Simulation summary

compound & space group & system & functional & remark & result & measured \\
\hline
MnFePt & I4mm, #107 & - & PBE & - & total magnetic moment per atom 0.00 μB/atom & - \\
ordered Cd0.5Zn0.5Se & P3m1, #156 & biaxial ε∥ = +0.5%, (0001) plane & PBE & - & ΔE vs. the undeformed cell 0.296 meV/atom; average in-plane normal stress (+ tensile, − compressive) 0.445 GPa & - \\
Co2PdNi4 & R-3m, #166 & under biaxial strain of +2.4% in the (0001) plane, other dimensions fixed & PET-OMat-S (machine-learned potential) & - & ΔE vs. the undeformed cell 17.66 meV/atom; average in-plane normal stress (+ tensile, − compressive) 9.634 GPa & - \\
MgPb & P4/mmm, #123 & biaxial ε∥ = +3.6%, (001) plane & PBE & doubtful & ΔE vs. the undeformed cell 4.844 meV/atom & - \\
cubic perovskite CsPbF3 & - & biaxial ε∥ = +0.75%, (001) plane & HSE06@PBE & - & calculated minimum direct energy gap 4.007 eV & - \\
GaS & R-3m, #166 & - & GW (G₀W₀@PBE) & - & calculated minimum direct energy gap 2.496 eV & GaS (3-layer polytype, R-3m): band gap = 2.55 eV (film, room-temperature photoluminescence) \\
In3GaSe3S & P3m1 & - & GW (G₀W₀@PBE) & - & calculated Eg 1.02 eV & - \\
CeO & Fm-3m & -0.5% biaxial strain in the (111) plane & PBEsol & - & cell volume per atom 14.8 Å³ per atom & - \\
ordered Hf0.25Ti0.75O2 & C2/m, #12 & biaxial ε∥ = +2%, (100) plane & GFN1-xTB (tight binding) & - & cell volume per atom 9.9 Å³ per atom & - \\
MgCd2SnO4 & Amm2, #38 & uniaxial strain ε = +2% along [010] & LAK & - & electron band mass 0.40 m_e & - \\
Ruddlesden-Popper Sr2SnO4 & I4/mmm & -0.75% biaxial strain in the (001) plane & PET-MAD-S 1.6 (machine-learned potential) & - & cell volume per atom 14.7 Å³ per atom & - \\
alpha-HMnO2 & - & Pnma starting geometry & r²SCAN & not the ground state & maximum atom-resolved spin moment 3.780 Bohr magnetons; E − E(P21/c) 2.02 meV/atom & - \\
LiAg2As & Fm-3m & - & PBEsol & - & formation energy -0.18 eV/atom & - \\
ordered Sr0.5Ca0.5 & R-3m, #166 & - & PET-OMat-S (machine-learned potential) & - & cell volume per atom 48.3 Å³ per atom & - \\
ordered Si0.5Ge0.5 & Imm2, #44 & - & r²SCAN & - & transverse sound velocity vt of the polycrystalline aggregate 4.022 km/s; θD from the mean sound velocity 476.9 K & - \\
WMoS2Se2 & P-3m1, #164 & - & PBE+D3(BJ) & - & electron band mass 0.64 m_e & - \\
Ag2ZnIn2S5 & P3m1, #156 & - & PBE+D3(BJ) & - & density of states within about 0.4 eV of the Fermi energy 0.306 states/eV per atom & - \\
rock salt CrN & Fm-3m, #225 & - & PBE & not the ground state & avg. Fermi velocity vF 2.146 10⁵ m/s; near-EF spin polarization 72.38 %; maximum atom-resolved spin moment 2.457 Bohr magnetons & ordered moment = 2.4 μB (for Cr, in the orthorhombic phase below the Néel point, by neutron diffraction) \\
CeH3O3 & P63/m, #176 & - & LDA & - & total magnetic moment per atom 0.14 μB/atom & - \\
Ba2ZrPbO6 & P4/mmm & -0.5% biaxial strain in the (110) plane & PBE & - & calculated Eg 1.33 eV & - \\
SrTiO3 & Amm2 & - & HSE06 & - & calculated minimum direct energy gap 3.849 eV & SrTiO3 (perovskite, Pm-3m): smallest direct gap = 3.75 eV (ellipsometry) \\
PtNi3AuZn3 & P-4m2 & +0.8% biaxial strain in the (100) plane & PET-OMat-S (machine-learned potential) & - & ΔE vs. the undeformed cell 0.677 meV/atom; average in-plane normal stress (+ tensile, − compressive) 1.021 GPa & - \\
Cd3ZnSeTe3 & R3m, #160 & under 0.5 GPa & PBEsol & - & calculated Eg 0.38 eV & - \\
HfSnO4 & Cmmm & -0.5% biaxial strain in the (001) plane & PBEsol & - & ΔE vs. the undeformed cell 0.756 meV/atom; average in-plane normal stress (+ tensile, − compressive) -1.751 GPa & - \\